Calculated properties

| Formula | Symmetry | Functional | Remark | Result | experimental value |
|---|---|---|---|---|---|
| LiTlS (lithium thallium sulfide) | P4/nmm, #129 | r2SCAN+rVV10 | - | electron band mass 0.28 m_e | - |
| BaRuBH | P4/nmm, #129 | GGA-PBEsol | - | phonon-limited resistivity along the most conductive direction at 300 K 118.21 μΩ cm; electrical resistivity anisotropy ratio (max/min) 69.45; phonon-limited electrical resistivity at 77 K from the Ziman formula 30.41 μΩ cm; temperature coefficient of the phonon-limited resistivity at 300 K 0.37 % per K; Drude scattering time τ at 300 K 10.0 fs; Drude plasma frequency ω$_{p}$ from PBEsol 1.67 eV | - |
| CrMoF$_{6}$ (chromium molybdenum fluoride) | R$\bar{3}$, #148 | r2SCAN+U | - | atomic volume 12.9 Å^3/atom | - |
| claudetite (As2O3) | P21/c | r2SCAN+D4 | without LO-TO splitting | highest phonon wavenumber at q = 0 (without LO–TO splitting) 856 cm⁻¹ | highest zone-centre phonon 814 cm⁻¹ (Raman) |